First-principles data

When NbMoSe3Te (#156) ((0001)-plane biaxial strain: -3%) is calculated with r2SCAN+D3(BJ), the unit-cell edge length a is 3.337 Å, the c-axis lattice parameter is 13.30 Å, the mass density is 7.164 g/cm3, the mean nearest-neighbour distance is 2.575 Å, the minimum first-shell distance around Mo is 2.519 Å and the distance from molybdenum to the furthest atom in its first coordination sphere is 2.699 Å.
We ran DFT-r2SCAN on CaHfO3 (#148) and found that its unit-cell edge length a is 5.541 Å, its c-axis lattice parameter is 15.22 Å, its mass density is 6.561 g/cm3 and its mean nearest-neighbour distance is 2.095 Å.
We ran DFT-r2SCAN on RuPdZnGa (Pmmm) and found that its unit-cell edge length a is 3.112 Å, its lattice parameter b is 4.138 Å, its c-axis lattice parameter is 4.251 Å, its mass density is 10.39 g/cm3 and its mean nearest-neighbour distance is 2.589 Å.
When HfZrS3Se (#6) is calculated with HSE06+D3, the unit-cell edge length a is 6.115 Å, the lattice parameter b is 3.669 Å, the c-axis lattice parameter is 6.348 Å, the mass density is 5.187 g/cm3, the mean nearest-neighbour distance is 2.556 Å and the average distance between Hf and its 6 nearest neighbours is 2.574 Å.
When Sr2Sn (#225) (at a pressure of 4 GPa) is calculated with DFT-r2SCAN, the unit-cell edge length a is 7.704 Å, the mass density is 4.270 g/cm3, the mean nearest-neighbour distance is 3.336 Å, the minimum first-shell distance around Sr is 3.336 Å, the distance from strontium to the furthest atom in its first coordination sphere is 3.336 Å and the volumetric change is -11.06 %. When Sr2Sn (NiSiTi type, Pnma) at ambient pressure is measured, the density is 4.29 g/cm³ (X-ray diffraction).
We ran DFT-r2SCAN on MgZn2Al3 (#10) and found that its unit-cell edge length a is 4.013 Å, its lattice parameter b is 4.043 Å, its c-axis lattice parameter is 6.359 Å, its mass density is 3.994 g/cm3, its mean nearest-neighbour distance is 2.803 Å and its average distance between Mg and its 12 nearest neighbours is 2.868 Å.
When anatase TiO2 (I41/amd) is calculated with DFT-r2SCAN, the unit-cell edge length a is 3.786 Å, the c-axis lattice parameter is 9.590 Å, the mass density is 3.858 g/cm3, the mean nearest-neighbour distance is 1.937 Å, the minimum first-shell distance around Ti is 1.937 Å and the distance from titanium to the furthest atom in its first coordination sphere is 1.989 Å. Experiment gives TiO2 (I41/amd) a = 3.79, c = 9.51 Å (anatase) and a density of 3.87 g/cm³ (anatase).
When Mg2Cd3Se2Te3 (#44) (at a pressure of 2 GPa) is calculated with DFT-r2SCAN, the unit-cell edge length a is 4.437 Å, the lattice parameter b is 4.438 Å, the c-axis lattice parameter is 31.02 Å, the mass density is 5.038 g/cm3, the mean nearest-neighbour distance is 2.674 Å and the minimum first-shell distance around Mg is 2.571 Å.
We ran DFT-r2SCAN on TaMo2 (Cmcm) and found that its unit-cell edge length a is 3.195 Å, its lattice parameter b is 13.62 Å, its c-axis lattice parameter is 4.501 Å, its mass density is 12.65 g/cm3 and its mean nearest-neighbour distance is 2.719 Å.
We ran DFT-r2SCAN on SnGe5Si2 (Cmm2) and found that its unit-cell edge length a is 8.091 Å, its lattice parameter b is 8.110 Å, its c-axis lattice parameter is 5.728 Å, its mass density is 4.754 g/cm3, its mean nearest-neighbour distance is 2.458 Å and its minimum first-shell distance around Ge is 2.434 Å.
We ran DFT-r2SCAN on CuPtF6 (#148) (uniaxial strain ε = -2% along [0001]) and found that its unit-cell edge length a is 4.996 Å, its c-axis lattice parameter is 13.48 Å, its mass density is 6.371 g/cm3, its mean nearest-neighbour distance is 1.956 Å, its minimum first-shell distance around Pt is 1.951 Å and its distance from platinum to the furthest atom in its first coordination sphere is 1.951 Å.
When Te3SeO8 (#5) (at a pressure of 8 GPa) is calculated with DFT-HSE06, the unit-cell edge length a is 6.460 Å, the lattice parameter b is 6.579 Å, the c-axis lattice parameter is 7.310 Å, the mass density is 6.308 g/cm3, the mean nearest-neighbour distance is 1.832 Å and the minimum first-shell distance around Se is 1.683 Å.
When Ba3Sc4O9 (R-3) is calculated with DFT-HSE06, the unit-cell edge length a is 5.781 Å, the c-axis lattice parameter is 23.78 Å, the mass density is 5.325 g/cm3 and the mean nearest-neighbour distance is 2.192 Å.
When SiGe (#186) is calculated with DFT-HSE06, the unit-cell edge length a is 3.917 Å, the c-axis lattice parameter is 12.86 Å, the mass density is 3.914 g/cm3, the mean nearest-neighbour distance is 2.400 Å, the minimum first-shell distance around Ge is 2.399 Å and the distance from germanium to the furthest atom in its first coordination sphere is 2.420 Å.
When MgCd2Be2Te5 (#119) is calculated with DFT-r2SCAN, the unit-cell edge length a is 4.318 Å, the c-axis lattice parameter is 31.69 Å, the mass density is 5.088 g/cm3, the mean nearest-neighbour distance is 2.648 Å, the minimum first-shell distance around Mg is 2.759 Å and the distance from magnesium to the furthest atom in its first coordination sphere is 2.759 Å.
We ran DFT-r2SCAN on LuScZnIn (I4/mmm) (+1.5% biaxial strain in the (110) plane) and found that its unit-cell edge length a is 4.915 Å, its c-axis lattice parameter is 14.40 Å, its mass density is 7.646 g/cm3, its mean nearest-neighbour distance is 2.995 Å, its minimum first-shell distance around In is 3.117 Å and its distance from indium to the furthest atom in its first coordination sphere is 3.599 Å.
We ran DFT-r2SCAN on rock-salt HfC (#225) and found that its unit-cell edge length a is 4.641 Å, its mass density is 12.66 g/cm3, its mean nearest-neighbour distance is 2.320 Å and its average distance between Hf and its 6 nearest neighbours is 2.320 Å. As measured, it has a = 4.646 Å (NaCl type) and a density of 12.76 g/cm³ (cubic, theoretical (fully dense)).
When ScZnIn2 (#123) is calculated with DFT-r2SCAN, the unit-cell edge length a is 4.350 Å, the c-axis lattice parameter is 4.280 Å, the mass density is 6.970 g/cm3 and the mean nearest-neighbour distance is 3.051 Å.
When Zr2Pt2GeSi (#160) is calculated with DFT-r2SCAN, the unit-cell edge length a is 4.340 Å, the c-axis lattice parameter is 21.27 Å, the mass density is 9.670 g/cm3 and the mean nearest-neighbour distance is 2.638 Å.
When MoSSe (#8) ((100)-plane biaxial strain: +0.75%) is calculated with r2SCAN+D3(BJ), the unit-cell edge length a is 12.76 Å, the lattice parameter b is 3.261 Å, the c-axis lattice parameter is 5.635 Å, the mass density is 5.910 g/cm3, the mean nearest-neighbour distance is 2.444 Å and the minimum first-shell distance around Se is 2.531 Å.
When Fr2Au6Se3S (#8) is calculated with DFT-PBEsol, the unit-cell edge length a is 15.22 Å, the lattice parameter b is 6.226 Å, the c-axis lattice parameter is 10.76 Å, the mass density is 8.719 g/cm3, the mean nearest-neighbour distance is 2.609 Å and the ∠(a, c) of the conventional cell is 134.9 degrees.
When CaLaNS (#160) is calculated with DFT-r2SCAN, the unit-cell edge length a is 3.854 Å, the c-axis lattice parameter is 19.36 Å, the mass density is 4.500 g/cm3 and the mean nearest-neighbour distance is 2.634 Å.
We ran DFT-r2SCAN on LaAgIn5 (P4/mmm) and found that its unit-cell edge length a is 4.873 Å, its c-axis lattice parameter is 7.621 Å, its mass density is 7.533 g/cm3, its mean nearest-neighbour distance is 3.011 Å and its average distance between In and its 11 nearest neighbours is 3.286 Å.
When Rb2TeO3 (#150) ((0001)-plane biaxial strain: +1.5%) is calculated with DFT-HSE06, the unit-cell edge length a is 6.664 Å, the c-axis lattice parameter is 7.527 Å, the mass density is 3.975 g/cm3, the mean nearest-neighbour distance is 2.231 Å, the minimum first-shell distance around Rb is 2.880 Å and the distance from rubidium to the furthest atom in its first coordination sphere is 3.203 Å.
When K2ThBr6 (#162) is calculated with r2SCAN+D3(BJ), the unit-cell edge length a is 8.045 Å, the c-axis lattice parameter is 6.392 Å, the mass density is 3.660 g/cm3, the mean nearest-neighbour distance is 2.945 Å, the minimum first-shell distance around K is 3.270 Å and the distance from potassium to the furthest atom in its first coordination sphere is 3.270 Å.
When Ta5Rh (#123) is calculated with DFT-r2SCAN, the unit-cell edge length a is 3.254 Å, the c-axis lattice parameter is 9.781 Å, the mass density is 16.16 g/cm3, the mean nearest-neighbour distance is 2.810 Å and the average distance between Rh and its 8 nearest neighbours is 2.783 Å.
When BaTa2O6 (#162) is calculated with DFT-HSE06, the unit-cell edge length a is 5.345 Å, the c-axis lattice parameter is 5.700 Å, the mass density is 7.007 g/cm3 and the mean nearest-neighbour distance is 2.067 Å. Measurements on BaTa2O6 (hexagonal, P6/mmm) find a density of 7.65 g/cm³ (experimental density).
We ran DFT-r2SCAN on SiN (#58) and found that its unit-cell edge length a is 4.794 Å, its lattice parameter b is 7.210 Å, its c-axis lattice parameter is 2.886 Å, its mass density is 2.803 g/cm3, its mean nearest-neighbour distance is 1.739 Å and its average distance between Si and its 3 nearest neighbours is 1.741 Å. When SiN (phase not stated) is measured, the density is 3.17 g/cm³ (silicocyanogen, (Si2N2)x).
When Ca5Mg (#123) is calculated with DFT-r2SCAN, the unit-cell edge length a is 4.013 Å, the c-axis lattice parameter is 14.66 Å, the mass density is 1.580 g/cm3 and the mean nearest-neighbour distance is 3.674 Å.
When LaCr2Si2C (#123) (uniaxial strain ε = +0.5% along [001]) is calculated with DFT-r2SCAN, the unit-cell edge length a is 3.998 Å, the c-axis lattice parameter is 5.461 Å, the mass density is 5.919 g/cm3, the mean nearest-neighbour distance is 2.271 Å, the minimum first-shell distance around Si is 2.450 Å and the distance from silicon to the furthest atom in its first coordination sphere is 3.162 Å. Experiment gives unstrained LaCr2Si2C (P4/mmm) a = 4.063, c = 5.43 Å (polycrystal, powder XRD).
When SrRu2S4O2 (C2) (+1% biaxial strain in the (001) plane) is calculated with DFT-r2SCAN, the unit-cell edge length a is 5.899 Å, the lattice parameter b is 10.29 Å, the c-axis lattice parameter is 5.672 Å, the mass density is 4.354 g/cm3, the mean nearest-neighbour distance is 2.165 Å and the minimum first-shell distance around Sr is 2.483 Å.
We ran rVV10 on InGeS3 (#12) and found that its unit-cell edge length a is 12.38 Å, its lattice parameter b is 3.718 Å, its c-axis lattice parameter is 10.21 Å, its mass density is 4.010 g/cm3, its mean nearest-neighbour distance is 2.353 Å and its ∠(a, c) of the conventional cell is 90.21 degrees.